Hf2MoWS4Te4 (Cm) / DFT (LDA) / computed band gap 0.0 eV
karelianite (V2O3), substitutional Mg impurity at the vanadium site, site fraction 1/16 / DFT (r2SCAN) / a 4.971 Å / cell length c 13.97 Å / ⟨dNN⟩ (dopant site, 6-fold coordination) 2.084 Å / lattice volume change on a per-atom basis -0.417 %
Nb8Mn5Fe3 (Pm-3m) / BLYP / electronic density of states near the Fermi level (within about 0.4 eV) 0.799 states/eV per atom / DOS spin polarization near EF 31.00 % / highest spin magnetic moment among all atomic sites 1.130 μB
HfCoIn5 (P4/mmm), neutral In vacancy (11-fold site), 28-atom cell / DFT (r2SCAN) / mean outward relaxation of the nearest neighbours around the defect -0.143 Å / largest atomic shift in the host crystal 1.393 Å
Cu2MnSiSe4 (I-42m), neutral Cu vacancy, 32-atom cell, from the pure elements / MACE-MPA-0 (machine-learned potential) / defect formation enthalpy ΔHf 0.1 eV
AgAlTe2, film with its surfaces parallel to the (010) planes, slab thickness ca. 9 Å, Miller indices {110} referred to the underlying cubic lattice / TM / ionisation energy 4.8 eV
orthorhombic SiS2, substitutional Se impurity at the Si site, site fraction 1/12 / rVV10 / ΔE_sub 3.5 eV
WMo2S6, substitutional Cr impurity at the W site in a sheet, site fraction 1/4 / GAM / ionisation energy 5.8 eV
Ca3Pd2Au7 (C2/m), substitutional Zr impurity at the Ca site (20-fold site), site fraction 1/9 / hybrid DFT (HSE06) / electronic density of states near the Fermi level (within about 0.4 eV) 0.363 states/eV per atom
AuAsTe (Cm), (010) slab, film 6.0 angstroms in thickness / DFT (PBEsol) / electron affinity (EA) 4.9 eV
Y2Sc2CSn2 (I4/mmm), (001) surface, 15.5 Å film / DFT (PBEsol) / E_vac − EF 3.3 eV
Sr2AgGa (Amm2), (010) surface, 6.8 Å film / hybrid DFT (HSE06) / E_vac − EF 3.0 eV
CdHgZn2Te4 (Cm), (010) slab, film 4.4 angstroms in thickness / HSE12 / computed direct band gap 3.270 eV
MnAl2 (Fddd), (010) surface, 7.9 Å film / hybrid DFT (HSE06) (remark: doubtful: it includes the strain energy of another functional's geometry) / surface energy 1.3 J/m²
Ag3AuSe2 (R32), substitutional Cd impurity at the Au site, site fraction 1/4 / DFT (r2SCAN) / ΔE_sub 0.4 eV
BaSnO3 (R-3), neutral O-site vacancy, 40-site supercell / OFR2 / computed largest energy gap near the Fermi level 1.905 eV / computed HOMO-LUMO gap 1.905 eV [experimental value: undoped BaSnO3 (Pm-3m): band gap = 3.15 eV (powder, diffuse reflectance)]
Heusler MnRu2Ga, (110) slab, film 4.2 angstroms in thickness / DFT (r2SCAN) (remark: not the ground state; doubtful) / average distance from each atom to its closest neighbor 2.595 Å / film thickness measured between the outermost atomic centers 2.702 Å / shortest interatomic contact 2.594 Å
Mn3Co4Pt (P-4m2), substitutional Pd impurity at the Co site (site 3 of 3), site fraction 1/16 / DFT (r2SCAN) (remark: doubtful: the cells may be in different spin or electronic states, so their differences needn't come from the stated change) / cell length c 7.569 Å / lattice volume change on a per-atom basis 1.628 %
Ba4In2O (P2_1/m), neutral In-on-Ba antisite defect (site 1 of 3), 28-site supercell / HISS / electronic density of states near the Fermi level (within about 0.4 eV) 0.570 states/eV per atom
Al2SiSe (I-42d) / hybrid DFT (HSE06) / E_f -0.4 eV per atom
NaMg2AlS4 (I-42m), (100) slab, film 6.0 angstroms in thickness / hybrid DFT (HSE06) / surface energy 0.7 J/m²
ScAgZrSe4 (Imma) / HSE12 / computed largest energy gap near the Fermi level 1.317 eV / computed HOMO-LUMO gap 1.317 eV
Sr2ZrTiO6 (C2/m), substitutional Ag impurity at the Sr site, site fraction 1/6 / sX-LDA / computed largest energy gap near the Fermi level 2.330 eV / computed HOMO-LUMO gap 1.186 eV / net μ_spin per cell 1 μB / highest spin magnetic moment among all atomic sites 0.250 μB
V3W3Cr2 (Immm), (010) slab, film 6.4 angstroms in thickness / DFT (r2SCAN) / average distance from each atom to its closest neighbor 2.544 Å / film thickness measured between the outermost atomic centers 4.330 Å / shortest interatomic contact 2.475 Å